When INbSe (space group R3m, no. 160) is calculated with r2SCAN+rVV10, the volume per atom is 27 A^3/atom. Experiment gives INbSe (F-43m) a volume of 26.11 Å³/atom (diffraction).
We ran r2SCAN meta-GGA on Nb3Mn8Si (space group P3m1) and found that its 4d orbital population per Nb atom (occupied states) is 4.4, its occupied Nb 4d band center relative to the Fermi level is -2.27 eV, its 3d orbital population per Mn atom (occupied states) is 5.8, its occupied Mn 3d band center relative to the Fermi level is -2.65 eV, its 3p orbital population per Si atom (occupied states) is 3.1 and its occupied Si 3p band center relative to the Fermi level is -4.11 eV.
We ran r2SCAN+rVV10 on PaS6Tl2Y2 (space group C2/m, no. 12) and found that its electric field gradient Vzz at Tl is -7.14 ×10²¹ V/m², its (Vxx − Vyy)/Vzz at the Tl site is 0.08, its electric field gradient Vzz at Y is 2.49 ×10²¹ V/m² and its (Vxx − Vyy)/Vzz at the Y site is 0.20.
We ran r2SCAN meta-GGA on BaP2Rh3 (space group C2/m, no. 12) and found that its 400–700 nm absorption cross section per volume of a sphere in water in the small-particle limit is 18 μm²/μm³ and its 700–1350 nm absorption cross section per volume of a sphere in water in the small-particle limit is 5.6 μm²/μm³.
We ran r2SCAN meta-GGA on Ca2ZnN (space group Cmcm) and found that its 3d-projected local density of states at the Fermi level per eV per calcium atom is 0.22, its 3d-projected local density of states at the Fermi level per eV per zinc atom is 0.004 and its 2p-projected local density of states at the Fermi level per eV per nitrogen atom is 0.12.
We ran r2SCAN shifted to the HSE06 gap on MgSO3 (space group P21/c) and found that its E_onset (direct absorption, α = 1/μm) is 6.73 eV, its theoretical onset–gap separation (E_onset − E_gap) is 0.02 eV, its E_onset (direct absorption, α = 10/μm) is 6.90 eV, its absorption coefficient at 589 nm from direct transitions is 0.00 per μm and its photovoltaic efficiency limit of a 0.5 μm film from direct optical transitions is 0.0 %.
We ran r2SCAN meta-GGA on In3Rh2Ti2Zr (space group Amm2, no. 38) and found that its E_form is -0.6 eV per atom.
We ran r2SCAN meta-GGA on Ba5AgP (space group P21/m) and found that its E_form is -0.5 eV per atom.
When CaF6Ge (space group Fm-3m, no. 225) is calculated with r2SCAN meta-GGA, the bulk modulus is 66 GPa.
When Rh5VZr2 (space group Pbam, no. 55) is calculated with r2SCAN meta-GGA, the E_form is -0.7 eV per atom.
We ran r2SCAN+rVV10 on I5Na3Tl2 (space group R-3m, no. 166) and found that its volume per atom is 36 A^3/atom.
When CoGaY2 (space group Amm2, no. 38) is calculated with r2SCAN meta-GGA, the imaginary dielectric function ε2 (interband only) at 0.5 eV is 59, the imaginary dielectric function ε2 (interband only) at 0.75 eV is 44, the imaginary dielectric function ε2 (interband only) at 1 eV is 30, the imaginary dielectric function ε2 (interband only) at 1.25 eV is 24, the imaginary dielectric function ε2 (interband only) at 1.5 eV is 23 and the imaginary dielectric function ε2 (interband only) at 2 eV is 17.